DFT results

GaZn2LiSe4 (I-42m)
functional: DFT (r2SCAN)
electron effective mass: 0.18 m0

Ni2PtSi4 (R-3m)
functional: PBEsol+DMFT
largest long-lived d-shell local moment in the paramagnetic state: 0.024 μB
max. instantaneous d moment: 0.970 μB
quasiparticle mass enhancement 1/Z: 1.042

ZnNiIrSr (R3m)
functional: BEEF-vdW
atomic volume: 21.0 Å³ per atom

LiAsF6 (Fm-3m)
functional: DFT (r2SCAN)
static k value: 5.1

Ru2TaZr (P4/mmm)
functional: DFT-PBEsol
bulk modulus K: 223 GPa

HfNaS2 (R-3m)
functional: LDA (VWN)
calculated VBM–CBM gap: 0.00 eV

BiSbSe2Te (P21/m), external pressure of 2 GPa
functional: r2SCAN+rVV10
calculated Eg^dir: 0.592 eV
experiment: BiSbSe2Te (alloy, R-3m) at ambient pressure: band gap 0.26 eV (5 K, onset of infrared transmittance)

Bi2Zr2Sc4ON (I4/mmm)
functional: PET-OMat-S (machine-learned potential)
shear modulus (VRH average): 27.18 GPa
E_VRH: 74.06 GPa
elastic stiffness c11: 172.8 GPa
elastic stiffness c12: 65.95 GPa
elastic stiffness c13: 64.38 GPa
elastic stiffness c33: 101.0 GPa